First-principles data

| compound | space group | system | experimental value | method | remark | result |
|---|---|---|---|---|---|---|
| Co3Al2Si3O12 | Ia-3d | - | volume 9.41 Å³/atom (diffraction) | vdW-DF-cx | - | V/N 9.4 A^3/atom |
| CuGd₂O₄ | I4/mmm, No. 139 | - | volume 12.75 Å³/atom (diffraction) | HSE06+D3 | - | V/N 12.4 A^3/atom |
| LaSbS2Br2 | P21/c | - | - | DFT-HSE06 | - | a 8.741 Å; b lattice parameter 9.300 Å; lattice parameter c 18.583 Å; lattice angle β 103.20 deg |
| BaY2CuO5 | Pnma | - | - | DFT-PBEsol | of the electrons alone, at long wavelengths | refractive index 2.62; birefringence Δn 0.580 |
| fluorite EuF₂ | - | - | shear modulus 30.79 GPa (fluorite, single crystal, 300 K, Hill average of single-crystal constants, ultrasonic pulse), Poisson's ratio 0.294 (fluorite, 300 K, Hill average, ultrasonic pulse), C11 121.6 GPa (fluorite, single crystal, 77 K, ultrasonic), C12 43.4 GPa (fluorite, single crystal, 300 K, ultrasonic) | DFT-r2SCAN | - | modulus of elasticity in shear (isotropic) 32.9 GPa; E (polycrystalline average) 86.4 GPa; ν_iso 0.313; single-crystal elastic constant C11 124 GPa; single-crystal elastic constant C12 53.4 GPa; single-crystal elastic constant C13 53.4 GPa |
| K3SmAs2S8 | C2/c | - | - | optB86b-vdW | - | a 10.359 Å; b lattice parameter 18.586 Å; lattice parameter c 8.765 Å; lattice angle β 116.50 deg |
| Nb₂K₄S₁₁ | Pca2₁, No. 29 | on the r2SCAN+rVV10 structure | - | HISS | - | calculated E_g 2.68 eV |
| Ca₅B₃O₉F | Cm, No. 8 | - | volume 12.59 Å³/atom (diffraction) | vdW-DF-cx | - | V/N 12.5 A^3/atom |